Simulation summary

Compound, Space group, Case, Method, Cell volume per atom [Å3/atom], experiment
LuAlO3, I4/mcm, -, MACE-MPA-0 (machine-learned potential), 9.9, -
HfZrNbN₃ (hafnium zirconium niobium nitride), I4mm, -, PET-MAD-S 1.6 (machine-learned potential), 11.6, -
D019 SnV₃, -, under an applied pressure of 4 GPa, r²SCAN, 15.0, SnV3 (P63/mmc) at ambient pressure: volume 15.99 Å³/atom (diffraction)
NiPd₂In intermetallic, F-43m, under an applied pressure of 6 GPa, PET-OMAD-S (machine-learned potential), 14.3, -
Al₂PAs, Pmn2₁, -, PET-OMat-S (machine-learned potential), 22.1, -
Sn₂GeSi, Pmm2, (001) plane strained biaxially by -2%, PET-OMat-S (machine-learned potential), 28.3, -
2H-tungsten diselenide, -, -, r²SCAN+rVV10, 20.8, volume 20.26 Å³/atom (diffraction)
Cd₂MgSSe₂, Imm2, (001) plane strained biaxially by -1.2%, LDA, 25.6, -
Mg₂CdZn₂O₅ (magnesium cadmium zinc oxide), R3m, "R3m site ordering, fraction of unlike pairs = 10%", SevenNet-l3i5 (machine-learned potential), 13.2, -
Sn₃Pb₃Si₂ (tin lead silicide), Pmm2, -, PET-OMat-S (machine-learned potential), 34.4, -
Al₂NP, R3m, -, PET-OMat-S (machine-learned potential), 15.2, -
Zn₄S₃Te, Cm, (001) plane strained biaxially by -2%, PBEsol, 20.8, -